PBE predicts that monoclinic Sc3AlO6 (Cm, No. 8) has a calculated band gap Eg of 3.69 eV. LAK predicts that monoclinic Y6ScInN8 (P2/m, No. 10) has a conduction-band effective mass of 0.30 m_e. GW (G0W0 from PBE) predicts that trigonal Cd2ZnTe3 (P3m1, No. 156) has a calculated minimum vertical band gap of 1.185 eV. HSEsol predicts that rhombohedral MgZnO2 (R-3m, No. 166) ([0001] axis strained uniaxially by -2%) has a calculated minimum vertical band gap of 4.124 eV. As measured, MgZnO2 (alloy, P63mc) has a band gap of 4.5 eV (film). SevenNet-l3i5 (machine-learned potential) gives trigonal In3AlN4 (P3m1, No. 156) a compression modulus of 139 GPa. PBE gives monoclinic NbCr2RuCN (Pm, No. 6) (biaxially strained by +2% in the (001) plane) a near-Fermi-level density of states (DOS, window half-width ≈ 0.4 eV) of 0.717 states/eV per atom, a strain energy of 10.98 meV per atom and an average in-plane stress (tensile positive) of 7.452 GPa. PBEsol gives rhombohedral Nb5Al2C3 (R-3m, No. 166) (biaxially strained by +2.25% in the (0001) plane) a cell length a of 3.163 Å, a lattice parameter c of 48.48 Å, a ρ of 6.578 g/cm^3, an average distance from each atom to its closest neighbor of 2.320 Å, a shortest C–neighbor distance in the first coordination shell of 2.174 Å and a distance from C to its farthest first-shell neighbor of 2.244 Å. HSE06@PBE predicts that trigonal InAl5Sb6 (P3m1, No. 156) has a calculated minimum vertical band gap of 1.194 eV.